First-principles data

CsAcTeSe (space group R3m) by HISS -> theoretical Eg (direct) 3.299 eV
Rb2CaMgF6 (space group Fm-3m) by MS2 -> theoretical Eg (direct) 7.452 eV
InAlO3 (space group R3m), at 3 GPa by LDA -> theoretical Eg (direct) 2.769 eV
Sn3SSe2 (space group C2/m), constrained to the Pb3SSe2 lattice by HISS+SOC (remark: doubtful: the gap is so narrow that the bands may be crossed or inverted) -> theoretical Eg (direct) 0.238 eV
LiRhS2 (space group P-3m1) by r²SCANh -> theoretical Eg (direct) 2.006 eV
Ge4SF6 (space group R3), pressurized to 6 GPa by HSE06+D3(BJ) (remark: doubtful: it relaxed to a cell whose proportions differ from the given one's by over 8%) -> theoretical Eg (direct) 3.989 eV
SO2 (space group P21), pressurized to 6 GPa by HSE06+D3 -> theoretical Eg (direct) 4.035 eV
Cd3Zn2Te5 (space group R3m), under uniaxial strain of +3% in the [11-20] direction, other dimensions fixed by PBEsol -> theoretical Eg (direct) 0.571 eV; vs observed: Zn0.40Cd0.60Te (alloy, F-43m): band gap = 1.84 eV (film, 4.5 K, exciton photoluminescence plus binding energy)
Sn4SSeTe2 (space group Pm) by HLE17 -> theoretical Eg (direct) 1.290 eV
Cu2SnBr6 (space group R-3), at 8 GPa by HSE06+D3 -> theoretical Eg (direct) 1.871 eV
KAgZrF6 (space group P312) by HSE12+SOC -> theoretical Eg (direct) 5.977 eV, modulus of rigidity (Hill average) 8.37 GPa, polycrystalline Young's modulus (Hill) 22.13 GPa, elastic stiffness c11 43.32 GPa, elastic stiffness c12 27.41 GPa, elastic stiffness c13 13.38 GPa
ZnAl2SnO6 (space group P-3m1) by HSE06+D3(BJ) -> theoretical Eg (direct) 0.527 eV
Rb2Cu2HfS4 (space group C222) by HSE06 -> theoretical Eg (direct) 3.534 eV
Cd3HgZn2Se6 (space group P3m1) by HSE06 -> theoretical Eg (direct) 1.174 eV
21R-SiC, uniaxial strain ε = +2.4% along [1-100] by HSE06 -> theoretical Eg (direct) 3.860 eV; vs observed: unstrained SiC (cubic, F-43m): smallest direct gap = 6.0 eV (300 K)
Rb2SF4Cl2 (space group I4/mmm), constrained to the Cs2SF4Cl2 lattice by evGW0@r²SCAN -> theoretical Eg (direct) 5.267 eV